## V2O2F3 (P-1)
r2SCAN+U results
remark: without LO-TO splitting
top zone-centre optical mode: 719 cm⁻¹

## BaCa2Sb2 (P-3m1)
r2SCAN+rVV10 results
remark: without LO-TO splitting
top zone-centre optical mode: 189 cm⁻¹

## GaBr2 (gallium dibromide) (Pnna)
r2SCAN+rVV10 results
remark: without LO-TO splitting
top zone-centre optical mode: 283 cm⁻¹

## MnP-type rhodium silicide
r2SCAN results
remark: without LO-TO splitting
top zone-centre optical mode: 437 cm⁻¹

## Zr4N (Cmce)
r2SCAN results
remark: without LO-TO splitting
top zone-centre optical mode: 535 cm⁻¹

## quadruple perovskite TmCu3Fe4O12 (Im-3)
r2SCAN+U results
remark: without LO-TO splitting
top zone-centre optical mode: 615 cm⁻¹

## NdBi2O4I (P4/mmm)
r2SCAN results
remark: without LO-TO splitting
top zone-centre optical mode: 514 cm⁻¹

## B11 ZrAg (P4/nmm)
r2SCAN results
remark: without LO-TO splitting
top zone-centre optical mode: 211 cm⁻¹

## RbK2Mn2F7 (I4/mmm)
r2SCAN+U results
remark: without LO-TO splitting
top zone-centre optical mode: 406 cm⁻¹

## Tl2TeS3 (Pnma)
r2SCAN+rVV10 results
remark: without LO-TO splitting
top zone-centre optical mode: 346 cm⁻¹
lab value: highest zone-centre phonon = 342 cm⁻¹ (far-infrared spectroscopy)

## Bi2Fe2O7 (Fd-3m)
r2SCAN+U results
remark: has imaginary modes; without LO-TO splitting
top zone-centre optical mode: 523 cm⁻¹

## Mg(H2PO4)2·2H2O (P2_1/c)
r2SCAN+rVV10 results
remark: without LO-TO splitting
top zone-centre optical mode: 3406 cm⁻¹

## Sr4Ti3IrO12 (P4/m)
r2SCAN results
remark: without LO-TO splitting
top zone-centre optical mode: 825 cm⁻¹

## InSb2S4Cl (C2/m)
r2SCAN+rVV10 results
remark: without LO-TO splitting
top zone-centre optical mode: 343 cm⁻¹

## Ba2LuInSe5 (Cmc21)
r2SCAN+rVV10 results
remark: without LO-TO splitting
top zone-centre optical mode: 251 cm⁻¹

## Zr2TiO6 (P4_2/mnm)
r2SCAN results
remark: without LO-TO splitting
top zone-centre optical mode: 790 cm⁻¹